DFT results

## wurtzite GaAs (P63mc)
PET-OMAD-S+D3(BJ) (machine-learned potential) results
volume: 22 Å³ per atom
experimental value: GaAs (F-43m): volume = 22.59 Å³/atom (diffraction)

## trigonal Pt$_{2}$SSe$_{2}$Te (P3m1, no. 156), isolated sheet, 1 layer thick
PW91 results
remark: doubtful
ionization energy: 5.1 eV

## HfZrN (Pmn21), (100) surface, 6.6 Å film
r²SCAN results
remark: doubtful: it includes the strain energy of another functional's geometry
surface energy: 2.4 J/m²

## rhombohedral YSc$_{2}$InN$_{4}$ (R3m, no. 160), neutral Y-site vacancy, 32-atom host supercell
GGA-PBEsol results
remark: doubtful
net spin moment of the cell: 0.433 μB
largest spin moment on one atom: 0.125 μB